First-principles data

## HfGeO₄ in Cmmm, no. 65
GGA-PBEsol results
heat of formation: -2.56 eV per atom

## HgZnSeTe in R3m
LAK results
remark: doubtful: it includes the strain energy of another functional's geometry
heat of formation: -0.32 eV per atom

## GaAlN2 in P3m1, P3m1 order with 12% unlike pairs
r²SCAN results
remark: doubtful: it includes the strain energy of another functional's geometry
heat of formation: -1.10 eV per atom

## MoTiS4 in Cmmm
SCAN results
remark: doubtful: it includes the strain energy of another functional's geometry
heat of formation: -0.93 eV per atom

## SnHgAg₂Se₄ in I-42m, no. 121
vdW-DF-C09 results
heat of formation: -0.13 eV per atom

## SnSi₆C₇ in R3m, no. 160
r²SCAN results
heat of formation: -0.11 eV per atom

## GeSc2Se2Te2 in R3m
r2SCAN+rVV10 results
remark: doubtful: it includes the strain energy of another functional's geometry
heat of formation: -0.53 eV per atom

## klockmannite CuSe
GGA-PBEsol results
heat of formation: -0.11 eV per atom
expt.: formation enthalpy -39.5 kJ/mol (α, 298 K)

## GaAl3O6 in Cm
SevenNet-l3i5 (machine-learned potential) results
heat of formation: -2.72 eV per atom

## ZrCu in R-3m, no. 166
MACE-MPA-0 (machine-learned potential) results
heat of formation: 0.14 eV per atom

## ordered Sn₁.₅Ge₀.₅C in Imm2, no. 44
PET-MAD-S 1.6 (machine-learned potential) results
heat of formation: 0.68 eV per atom

## Tb2Co15Ga2C3 in R-3m
GGA-PBE results
heat of formation: -0.09 eV per atom

## Sn3Ge4Si3 in Cm
GGA-PBE results
heat of formation: 0.09 eV per atom

## PdNi3Ge2Si2 in Pm
GGA-PBE results
heat of formation: -0.39 eV per atom

## TiO₂ in P6₂22, no. 180
r²SCAN results
remark: doubtful: it includes the strain energy of another functional's geometry
heat of formation: -3.19 eV per atom
expt.: TiO2 (phase not stated): formation enthalpy -944.7 kJ/mol (298 K)

## Li4ClI3 in P3m1
PBEsol+D3(BJ) results
remark: doubtful: it includes the strain energy of another functional's geometry
heat of formation: -1.57 eV per atom

## FeRuSc₂O₆ in R3, no. 146
revTPSS results
remark: doubtful: it includes the strain energy of another functional's geometry
heat of formation: -2.22 eV per atom

## SnSiS4 in P2
PBE+D3(BJ) results
heat of formation: -0.50 eV per atom

## Zr₃CN₂ in P-3m1, no. 164
PET-OMAD-S (machine-learned potential) results
heat of formation: -1.67 eV per atom

## ordered Ba₀.₅Sr₀.₅TiO₃ in P4/mmm, no. 123
GGA-PBE results
heat of formation: -3.11 eV per atom

## ordered Mg₀.₅Zn₀.₅O in P3m1, no. 156
vdW-DF-cx results
heat of formation: -2.29 eV per atom

## Mo3Te in Fm-3m
r²SCAN results
remark: doubtful: it includes the strain energy of another functional's geometry
heat of formation: 0.53 eV per atom

## IrSr₂O₂S₂ in Imm2, no. 44
vdW-DF-C09 results
heat of formation: -1.74 eV per atom

## Hf2ZrTi2N5 in Imm2
GGA-PBE results
heat of formation: -1.67 eV per atom

## SrAl2ZrO6 in R32
GGA-PBEsol results
remark: doubtful: it includes the strain energy of another functional's geometry
heat of formation: -3.20 eV per atom

## CoFe₄Mn₃ in C2/m, no. 12
RPBE results
remark: doubtful: it includes the strain energy of another functional's geometry
heat of formation: 0.10 eV per atom

## SnHfPb₂O₆ in P4/mmm, no. 123
LDA results
remark: doubtful: it includes the strain energy of another functional's geometry
heat of formation: -2.30 eV per atom

## Bi₈Te₉ in R-3m, no. 166
r2SCAN+rVV10 results
remark: doubtful: it includes the strain energy of another functional's geometry
heat of formation: -0.24 eV per atom
expt.: formation enthalpy -0.1749 eV/atom (powder, 298 K, EMF of concentration cells)

## ordered CoNiGe₀.₅Si₁.₅ in Pm, no. 6
PET-OMat-S (machine-learned potential) results
heat of formation: -0.43 eV per atom

## ZnCd₂Se₃ in P3m1, no. 156
PET-OMAD-S (machine-learned potential) results
heat of formation: -0.58 eV per atom

## Cu3Au-type Ir₃Ta
SevenNet-l3i5 (machine-learned potential) results
heat of formation: -0.69 eV per atom

## ordered PbHf₀.₅Zr₀.₅O₃ in I4mm, no. 107
r²SCAN results
heat of formation: -2.80 eV per atom